Computed values

Q: What does PET-MAD-S 1.6 (machine-learned potential) give for Ge3SiO8 (C2) (+2% biaxial strain in the (001) plane)?
A: The average volume per atom is 15.1 A^3/atom.

Q: What does MACE-MPA-0 (machine-learned potential) give for Ti2CSi (R-3m) (-0.75% biaxial strain in the (10-10) plane)?
A: The average volume per atom is 13.0 A^3/atom.

Q: What does r²SCAN give for iodic anhydride (I₂O₅) (P2₁/c) (+3% biaxial strain in the (010) plane, other dimensions held)?
A: The electron effective mass is 0.89 m₀.

Task: estimate the SevenNet-l3i5 (machine-learned potential) result for Hf₂CN (C2/m) (R-3m order).
Answer: average volume per atom 12.1 A^3/atom

Task: estimate the SevenNet-l3i5 (machine-learned potential) result for Ga₅Al₃As₄Sb₄ (Cm).
Answer: GH 22.68 GPa and E_Hill 59.06 GPa

Q: What does PBE give for Cd₃ZnSSe₃ (Cm) (+1% biaxial strain in the (001) plane)?
A: The average volume per atom is 27.8 A^3/atom.

Task: estimate the PBEsol result for Cd₂Hg₂STe₃ (Pm).
Answer: minimum distance from Hg to its nearest neighbors 2.572 angstrom and largest Hg–ligand distance in the first coordination shell 2.840 angstrom

Task: estimate the PBEsol result for Sr₂VSnS₆ (P3̄m1) (at 3 GPa).
Answer: magnetic moment per atom 0.10 μB/atom

Task: estimate the PET-OMat-S (machine-learned potential) result for Mn6Pt5Cu (Pmmm).
Answer: GH 54.05 GPa and E_Hill 143.2 GPa

Task: estimate the PBE result for BaCaOSe (P4/mmm) (at 4.5 GPa).
Answer: (V − V0)/V0 -7.406 %

Q: What does TPSS give for Al2B2N3P (P3m1)?
A: The calculated energy band gap is 0.00 eV.

Q: What does PBEsol give for MnFeNi (Fmm2)?
A: The DOS within ~0.4 eV of EF is 1.350 states/eV per atom and the largest local spin magnetic moment μ_spin is 1.937 μ_B.

In the lab, Pt2Si (I4/mmm) shows a volume of 15.49 Å³/atom (diffraction).
Task: estimate the LAK result for diplatinum silicide (Pt₂Si) (I4/mmm).
Answer: average volume per atom 15.9 A^3/atom

Experimentally, ZnO (P63mc) has a volume of 11.90 Å³/atom (298 K, diffraction).
Q: What does PBEsol+D3(BJ) give for zinc monoxide (ZnO) (F4̄3m)?
A: The average volume per atom is 11.6 A^3/atom.

Q: What does r²SCAN give for HfZrTiN₃ (P3m1) (+1.6% biaxial strain in the (0001) plane)?
A: The average volume per atom is 11.3 A^3/atom.

Task: estimate the revPBE result for rocksalt tantalum(III) nitride (remark: doubtful).
Answer: DOS within ~0.2 eV of EF 0.388 states/eV per atom

In the lab, Rb3TaO8 (I-42m) shows a = 7.05, c = 8.05 Å (powder, X-ray diffraction).
Q: What does r²SCAN give for Rb₃TaO₈ (I4̄2m)?
A: The lattice parameter along the a axis is 7.102 angstrom, the unit-cell parameter c is 7.969 angstrom, the ρ is 4.671 g/cm³ and the average nearest-neighbor distance is 1.878 angstrom.

Q: What does rev-vdW-DF2 give for Ru2IrNiSi8 (P2/m)?
A: The DOS within ~0.4 eV of EF is 0.423 states/eV per atom.

Q: What does SevenNet-l3i5 (machine-learned potential) give for BaSrHf₂O₆ (P4/mmm) (-1% uniaxial strain along [001])?
A: The energy relative to the unstrained structure is 1.368 meV/atom and the stress along the uniaxial loading direction (positive for tension) is -3.063 GPa.

Task: estimate the PBEsol result for NbCoAl₁₀ (R3̄).
Answer: average volume per atom 15.2 A^3/atom

Task: estimate the PBE result for C54 titanium disilicide (Fddd) (at 12 GPa).
Answer: DOS within ~0.2 eV of EF 0.345 states/eV per atom

Q: What does MACE-MPA-0 (machine-learned potential) give for CrMoN₂ (P3̄m1)?
A: The average volume per atom is 9.3 A^3/atom.

Q: What does SCAN give for SnPb2S3 (I4/mmm) (-1.5% uniaxial strain along [001])?
A: The average volume per atom is 25.4 A^3/atom.

Q: What does PBEsol give for ZrTaNb₂N₄ (Pmm2) (+1.2% biaxial strain in the (001) plane)?
A: The calculated energy band gap is 0.00 eV.

Task: estimate the SCAN result for In3AlNSb3 (Pmm2).
Answer: DOS within ~0.2 eV of EF 0.175 states/eV per atom

Task: estimate the r²SCAN result for Li2VNbO6 (P4/m).
Answer: calculated energy band gap 1.01 eV

Q: What does PBE give for calcite-type vanadium(III) borate (+1% biaxial strain in the (0001) plane, other dimensions held)?
A: The DOS within ~0.2 eV of EF is 0.449 states/eV per atom, the spin polarisation in the vicinity of the Fermi level is 100 %, the largest local spin magnetic moment μ_spin is 1.613 μ_B, the energy relative to the unstrained structure is 2.839 meV/atom and the average in-plane stress (tensile positive) is 5.013 GPa.

When WS2 (P63/mmc) is measured, the Young's modulus is 302.4 GPa (monolayer).
Q: What does r2SCAN+rVV10 give for 2H-tungsten(IV) sulfide (P6₃/mmc)?
A: The GH is 43.74 GPa, the E_Hill is 106.4 GPa, the elastic stiffness coefficient c11 is 259.4 GPa, the elastic stiffness coefficient c12 is 61.63 GPa and the elastic stiffness coefficient c13 is 11.75 GPa.

Q: What does HSE06@PBE give for HfSi₂O₆ (C2) (+0.8% biaxial strain in the (001) plane)?
A: The calculated energy band gap is 6.71 eV.

Q: What does LDA give for KLaTi₂O₆ (Fm3̄m)?
A: The relative energy vs. the P4/mmm ordering with 33% heteroatomic pairs is 51.84 meV/atom.

Q: What does PBEsol give for Cd₃ZnS₄ (Cm) (-2.4% uniaxial strain along [100])?
A: The average volume per atom is 23.0 A^3/atom.

Task: estimate the GLLB-SC result for orthorhombic perovskite barium lead oxide (-0.5% uniaxial strain along [100]) (remark: doubtful: the differences between the cells may be largely numerical noise or rounding).
Answer: hole conductivity effective mass (directional harmonic mean) 0.665 m₀